| Crystal | Functional | Maximum magnetic moment on an individual atom [μB] | net magnetization [T] | Lowest energy among non-FM spin configurations, referenced to FM [meV per magnetic atom] | measured |
|---|---|---|---|---|---|
| α-quartz-type FePO4 | r²SCAN+U | 3.86 | 0.00 | -16 | FePO4 (Pnma): ordered moment = 4.15 μB (for Fe, at 2 K, by neutron diffraction, on a powder) |